First-principles data

BaF₆Ti, (11-20) film, ≈7 Å thick, F → H substitution at the outermost F sites
functional: HSE
computed smallest valence-to-conduction band gap at the same k-point: 4.354 eV

rhombohedral MgO₆Si₂Sn (R3, rhombohedral), sheet, 3-layer stack
functional: HSEsol
computed smallest valence-to-conduction band gap at the same k-point: 2.788 eV

rhombohedral KN₃ (R3̄m, rhombohedral), (112̄0) surface plane, 8.3 Å thick film
functional: optB88-vdW
computed smallest valence-to-conduction band gap at the same k-point: 4.074 eV

tetragonal H₄PdRb₂ (I4/mmm, tetragonal), (100) surface plane, 6.0 Å thick film
functional: HSE
computed smallest valence-to-conduction band gap at the same k-point: 4.127 eV

Hf2ZrCoCu2Al3 (Amm2), (110) surface, 3.7 Å film
functional: r²SCAN
remark: doubtful: the gap is so narrow that the bands may be crossed or inverted
computed smallest valence-to-conduction band gap at the same k-point: 0.097 eV

rhombohedral Cd₄HgS₃Se₂ (R3m, rhombohedral), (010) surface plane, 8.4 Å thick film
functional: HSE
computed smallest valence-to-conduction band gap at the same k-point: 2.236 eV

cuprite Cu₂O, (311) surface plane, 6.4 Å thick film
functional: HISS
computed smallest valence-to-conduction band gap at the same k-point: 2.402 eV
experiment: bulk Cu2O (cubic, Pn-3m): band gap = 2.17 eV (298 K)

Cs2PdTe2 (Immm), (010) surface, 12.3 Å film
functional: HSEsol+SOC
computed smallest valence-to-conduction band gap at the same k-point: 0.995 eV

triclinic CCsN₄O₂ (P1̄, triclinic)
functional: r2SCAN+rVV10
computed smallest valence-to-conduction band gap at the same k-point: 1.645 eV

Na2TlPO4 (I-42m), (100) surface, 11.2 Å film
functional: HISS+SOC
computed smallest valence-to-conduction band gap at the same k-point: 3.989 eV

rhombohedral CdSe₄Sn₃ (R3̄m, rhombohedral), (101̄0) surface plane, 4.8 Å thick film
functional: HSE
computed smallest valence-to-conduction band gap at the same k-point: 0.802 eV

BeCd2SeTe2 (Imm2)
functional: WC
computed smallest valence-to-conduction band gap at the same k-point: 0.742 eV

vacancy-ordered double perovskite Cl₆Rb₂Zr, (111) surface plane, 5.8 Å thick film
functional: r2SCAN+rVV10
computed smallest valence-to-conduction band gap at the same k-point: 4.178 eV

tetragonal ordered Sr₀.₈Ca₀.₂O (I4/m, tetragonal), (110) surface plane, 5.6 Å thick film
functional: HISS
computed smallest valence-to-conduction band gap at the same k-point: 3.603 eV

rhombohedral BaBiO₃, (112̄0) surface plane, 9.3 Å thick film
functional: HSE
computed smallest valence-to-conduction band gap at the same k-point: 2.132 eV

tetragonal As₄BeMgSn₂ (I4̄, tetragonal), (100) surface plane, 14.4 Å thick film
functional: HISS
computed smallest valence-to-conduction band gap at the same k-point: 1.704 eV

monoclinic Ag₂GaInSe₂Te₂ (C2, monoclinic), (100) surface plane, 12.5 Å thick film
functional: HSE
computed smallest valence-to-conduction band gap at the same k-point: 1.006 eV

tetragonal ordered HgS₀.₅Te₀.₅ (I4̄2d, tetragonal), (110) surface plane, 8.8 Å thick film
functional: HSE
computed smallest valence-to-conduction band gap at the same k-point: 1.453 eV

Ga3Al2P5 (Imm2), (100) surface, 7.7 Å film
functional: HISS
computed smallest valence-to-conduction band gap at the same k-point: 2.351 eV

ordered Cs₀.₈K₀.₂H, (11-20) film, thickness ≈ 9 Å, indices referred to the ordered cell, Rb substituted for the outermost Cs
functional: HSEsol
computed smallest valence-to-conduction band gap at the same k-point: 3.158 eV

tetragonal O₅S₂Ti₂Y₂ (I4/mmm, tetragonal), (101) surface plane, 3.7 Å thick film
functional: GGA-PBEsol
computed smallest valence-to-conduction band gap at the same k-point: 1.868 eV
experiment: bulk O5S2Ti2Y2 (Ruddlesden-Popper type layered perovskite, tetragonal, I4/mmm): band gap = 1.9 eV (powder, UV-vis diffuse reflectance spectroscopy)

tetragonal Cl₅Cs₂NbSe (I4mm, tetragonal), (100) surface plane, 3.6 Å thick film
functional: HSE12
computed smallest valence-to-conduction band gap at the same k-point: 3.318 eV

scrutinyite (O₂Pb), (010) surface plane, 14.8 Å thick film
functional: r²SCAN
computed smallest valence-to-conduction band gap at the same k-point: 0.480 eV

LiNbO3-type LiO₃Re, (112̄0) surface plane, 5.1 Å thick film
functional: HSE12
remark: doubtful
computed smallest valence-to-conduction band gap at the same k-point: 0.598 eV

Pb5S2Se3 (Immm), (100) surface, 8.5 Å film
functional: GGA-PBEsol
computed smallest valence-to-conduction band gap at the same k-point: 1.024 eV

orthorhombic GeSSe₃Zr (Cmc2₁, orthorhombic), sheet, 1 layer thick
functional: HSE03
computed smallest valence-to-conduction band gap at the same k-point: 1.611 eV

ULa2O6 (P-3m1), (11-20) surface, 5.9 Å film
functional: GGA-PBEsol
computed smallest valence-to-conduction band gap at the same k-point: 1.685 eV

BaVAsO6 (P312), (11-20) surface, 10.0 Å film
functional: HSE
computed smallest valence-to-conduction band gap at the same k-point: 3.913 eV

SnSi8C (Cm), (010) surface, 7.4 Å film
functional: HISS
remark: doubtful: the k-points may have missed a band edge, or a crossing of bands
computed smallest valence-to-conduction band gap at the same k-point: 0.487 eV

tetragonal Cl₂I₂MgRb₂ (I4/mmm, tetragonal)
functional: HISS+SOC
computed smallest valence-to-conduction band gap at the same k-point: 4.812 eV

monoclinic Cu₂HfS₂Se (C2/m, monoclinic), (001) surface plane, 13.3 Å thick film
functional: HSE
computed smallest valence-to-conduction band gap at the same k-point: 1.549 eV

rhombohedral BSe (R3̄m, rhombohedral)
functional: HSE12
computed smallest valence-to-conduction band gap at the same k-point: 4.330 eV
median of the optical transition energies: 7.576 eV